Calculated properties

KTaS3 (space group Pm-3m) / PET-MAD-S 1.6 (machine-learned potential) / average volume per atom 23 Å³ per atom
cubic mercuric telluride (space group F-43m), P = 4 GPa / PET-OMAD-S+D3(BJ) (machine-learned potential) / average volume per atom 31 Å³ per atom [experiment: HgTe (F-43m) at ambient pressure: volume 33.50 Å³/atom (diffraction)]
GaSrGeH (space group P3m1) / r2SCAN meta-GGA / average volume per atom 19 Å³ per atom
hcp lutetium / GGA-PBE / average volume per atom 29 Å³ per atom [experiment: volume 29.69 Å³/atom (diffraction)]
Sn2PtPd (space group P-3m1) / GGA-PBEsol / average volume per atom 20 Å³ per atom
Al2NP (space group P-4m2) / DFT-LDA / average volume per atom 14 Å³ per atom
rutile hafnium dioxide / PET-MAD-S 1.6+D3(BJ) (machine-learned potential) / average volume per atom 12 Å³ per atom [experiment: HfO2 (P21/c): volume 11.53 Å³/atom (diffraction)]
barium monosilicide (BaSi) (space group Cmcm) / PET-OMAD-S (machine-learned potential) / average volume per atom 30 Å³ per atom [experiment: volume 30.97 Å³/atom (diffraction)]
VTaN2 (space group Pmm2) / GGA-PBEsol / average volume per atom 10 Å³ per atom
B4 magnesium sulphide / DFT-LDA / average volume per atom 22 Å³ per atom [experiment: MgS (Fm-3m): volume 17.61 Å³/atom (diffraction)]
ordered Mg0.5Zn0.5O (space group P-6m2), +1% uniaxial deformation along [1-100] / GGA-PBEsol / average volume per atom 11 Å³ per atom
CsCl-type RuZr, -3% biaxial strain parallel to (001) / GGA-PBE / average volume per atom 17 Å³ per atom [experiment: unstrained RuZr (Pm-3m): volume 17.21 Å³/atom (diffraction)]
zincblende cadmium selenide / PBE+D3(BJ)+SOC / average volume per atom 29 Å³ per atom [experiment: CdSe (P63mc): volume 28.05 Å³/atom (diffraction)]
wurtzite ZnS (space group P63mc), -2% biaxial strain in the (0001) plane / GGA-PBEsol / average volume per atom 19 Å³ per atom [experiment: unstrained ZnS (P63mc): volume 19.81 Å³/atom (diffraction)]
calcium fluoride (CaF2) (space group Fm-3m) / PBE+D3 / average volume per atom 14 Å³ per atom [experiment: volume 13.58 Å³/atom (diffraction)]
ordered Cs0.5K0.5I (space group P4/mmm) / GGA-PBE / average volume per atom 54 Å³ per atom
rock-salt BaSe (space group Fm-3m), -1% uniaxial strain along [110] / vdW-DF-C09 / average volume per atom 35 Å³ per atom [experiment: unstrained BaSe (Fm-3m): volume 35.94 Å³/atom (diffraction)]
rocksalt strontium sulphide, +2.4% uniaxial deformation along [111] / optB88-vdW / average volume per atom 28 Å³ per atom [experiment: unstrained SrS (Fm-3m): volume 27.27 Å³/atom (diffraction)]
half-Heusler BiNiY / GGA-PBEsol / average volume per atom 22 Å³ per atom
hawleyite (cadmium(II) sulfide), -2.4% biaxial strain parallel to (001) / PET-MAD-S 1.6 (machine-learned potential) / average volume per atom 25 Å³ per atom [experiment: unstrained CdS (F-43m): volume 24.81 Å³/atom (diffraction)]
L12 Rh3Ti / PBE+SOC / average volume per atom 14 Å³ per atom [experiment: volume 13.96 Å³/atom (diffraction)]
ordered Ge0.75Si0.25 (space group P-4m2), +1.5% biaxial strain parallel to (001) / GFN1-xTB (tight binding) / average volume per atom 24 Å³ per atom
ScZr2B6 (space group R-3m) / GGA-PBEsol / average volume per atom 10 Å³ per atom
Ag2Sc (space group I4/mmm) / GGA-PBEsol / average volume per atom 18 Å³ per atom
rocksalt hafnium mononitride, +1% uniaxial deformation along [001] / r2SCAN meta-GGA / average volume per atom 12 Å³ per atom [experiment: unstrained HfN (Fm-3m): volume 11.53 Å³/atom (diffraction)]
platinum (Pt) / BLYP / average volume per atom 17 Å³ per atom [experiment: volume 15.08 Å³/atom (diffraction)]
tetragonal platinum monosulfide, P = 5 GPa / GGA-PBE / average volume per atom 18 Å³ per atom [experiment: PtS (P42/mmc) at ambient pressure: volume 18.36 Å³/atom (diffraction)]
MoAl2 (space group P4/mmm) / GGA-PBEsol / average volume per atom 19 Å³ per atom
ditantalum silicide (Ta2Si) (space group I4/mcm), +3% biaxial strain parallel to (110) / GGA-PBEsol / average volume per atom 16 Å³ per atom
GaAl2P2Sb (space group P3m1), +1% uniaxial strain along [0001] / PET-OMat-S (machine-learned potential) / average volume per atom 24 Å³ per atom
HfTiN2 (space group P4/nmm), 2 + 2 superlattice / MACE-MPA-0 (machine-learned potential) / average volume per atom 11 Å³ per atom
LiBSiO4 (space group I-4) / GGA-PBEsol / average volume per atom 9 Å³ per atom [experiment: volume 9.29 Å³/atom (diffraction)]